First-principles data

- AuInSn (F-43m): PET-OMAD-S (machine-learned potential) shear modulus (Hill average) 7.18 GPa, Young's modulus (Hill average) 20.81 GPa, elastic constant C11 81.30 GPa, elastic constant C12 60.37 GPa, elastic constant C44 5.56 GPa, Poisson's ratio (Hill average) 0.449
- PbSnSSe (R3m), +2.4% biaxial strain in the (0001) plane, other dimensions held: r2SCAN (remark: doubtful: the cells may differ in a second way, such as a distortion that only some of them made, so their differences needn't come from the stated change) calculated smallest direct gap 0.507 eV
- WInO4 (P21/c), -1.2% uniaxial strain along [100]: r2SCAN lattice constant a 5.645 Å, lattice constant b 4.793 Å, lattice constant c 5.681 Å, density 8.353 g/cm³, mean distance to the nearest neighbour 1.968 Å, shortest distance from O to its first shell of neighbours 1.919 Å
- W3Te (Pm-3n): LDA formation energy 0.74 eV per atom
- BaHf₂O₆Sr (No. 146): PBEsol transverse speed of sound in a polycrystal 2.558 km/s, elastic Debye temperature 344.5 K
- Hf₂N₂Se (No. 194): LDA volume 14.3 Å³ per atom
- FeH₆Sr₂ (No. 225): LDA formation energy -0.70 eV per atom
- CaNiCuSi2 (I-4m2): LDA volume 14.9 Å³ per atom
- AgCaH₄Rb (No. 107), at the lattice parameters of RbKCaH₄: GW (G0W0@HSE06) calculated band gap 3.82 eV
- Ag₂Cl₆NaY (No. 148): LDA volume 23.6 Å³ per atom
- alpha-PbO (P4/nmm), +3% uniaxial strain along [001]: LDA volume 19.3 Å³ per atom [measured: unstrained PbO (P4/nmm): volume = 19.64 Å³/atom (diffraction)]
- AlB₂GaN₄ (No. 160): PBEsol volume 8.4 Å³ per atom
- orthorhombic CuGeO₃ (No. 51), uniaxial ε_[010] = -1.5%, ε_⊥ = 0: LDA+U (remark: not the ground state) net magnetic moment 0.20 μB per atom
- LaMg₂Zn₂ (No. 139), -3% (110) biaxial strain: SevenNet-l3i5 (machine-learned potential) lowest optical phonon at the zone centre (negative if imaginary) 55.37 cm⁻¹
- GaNSr (No. 129), [100] axis strained uniaxially by -1%: HSE06 (remark: without LO-TO splitting) highest zone-center phonon frequency 719 cm⁻¹
- CdNScY₂ (No. 123): HSE06 calculated band gap 0.00 eV
- ceria (CeO₂) (No. 225), [001] axis strained uniaxially by -0.75%: PBEsol volume 13.1 Å³ per atom [measured: unstrained CeO2 (Fm-3m): volume = 13.19 Å³/atom (295 K, diffraction)]
- CuFePd₂ (No. 123): PET-OMat-S (machine-learned potential) volume 13.8 Å³ per atom
- SnGeSi6 (P-42m), -2.4% biaxial strain in the (001) plane: PET-OMAD-S (machine-learned potential) energy relative to the unstrained cell 9.886 meV/atom, mean in-plane stress, positive in tension -3.113 GPa
- AgAsY (No. 187): PBEsol volume 20.8 Å³ per atom
- CMgO₃ (No. 150), [0001] axis strained uniaxially by +2%: r2SCAN calculated smallest direct gap 5.921 eV
- NaTiSe2 (I-4m2): SCAN+rVV10 density of states within about 0.2 eV of the Fermi level 0.439 states/eV per atom, mean Fermi velocity 1.902 10⁵ m/s, spin polarisation near the Fermi level 99.50 %, largest spin moment on one atom 0.905 μB
- AlCoGe (No. 129): r2SCAN+SOC density of states within about 0.2 eV of the Fermi level 0.324 states/eV per atom, largest spin moment on one atom 0.654 μB, largest orbital moment on one atom, in size 0.025 μB
- Cu₃Pt (No. 166), at the lattice parameters of Cu₃Ni: HSE12s calculated band gap 0.00 eV [measured: unstrained Cu3Pt (disordered fcc (A1), Fm-3m): band gap = 0 eV (metallic, no gap)]